Task: estimate the DFT (r2SCAN) result for Sr4Ta2O9 (space group P63/m) (remark: without LO-TO splitting).
Answer: highest-frequency Γ mode without LO–TO splitting 815 cm⁻¹

Q: What does DFT (PBEsol) give for InY2CaN (space group P4/mmm) (remark: without LO-TO splitting)?
A: The highest-frequency Γ mode without LO–TO splitting is 390 cm⁻¹.

Task: estimate the BEEF-vdW result for GaTiSc2C (space group P4/mmm) (remark: without LO-TO splitting).
Answer: highest-frequency Γ mode without LO–TO splitting 596 cm⁻¹

Task: estimate the DFT (PBEsol) result for AlAgNiZr (space group P-3m1) (remark: without LO-TO splitting).
Answer: highest-frequency Γ mode without LO–TO splitting 326 cm⁻¹

Task: estimate the PET-OMAD-S (machine-learned potential) result for CdGePAs (space group R3m) (remark: without LO-TO splitting).
Answer: highest-frequency Γ mode without LO–TO splitting 372 cm⁻¹

Q: What does DFT (r2SCAN) give for Ca2SnO4 (space group Pbam) (at 3 GPa) (remark: without LO-TO splitting)?
A: The highest-frequency Γ mode without LO–TO splitting is 635 cm⁻¹.

Q: What does hybrid DFT (HSE06) give for Zn2SnCdTe4 (space group I-4) (-1.5% [001] uniaxial strain) (remark: without LO-TO splitting)?
A: The highest-frequency Γ mode without LO–TO splitting is 168 cm⁻¹.

Q: What does r²SCAN+D3(BJ) give for MgTiO3 (space group Cmc21) (remark: without LO-TO splitting)?
A: The highest-frequency Γ mode without LO–TO splitting is 765 cm⁻¹.
Measurements on MgTiO3 (R-3) find a highest zone-centre phonon of 714 cm⁻¹ (powder, 293 K, Raman spectroscopy).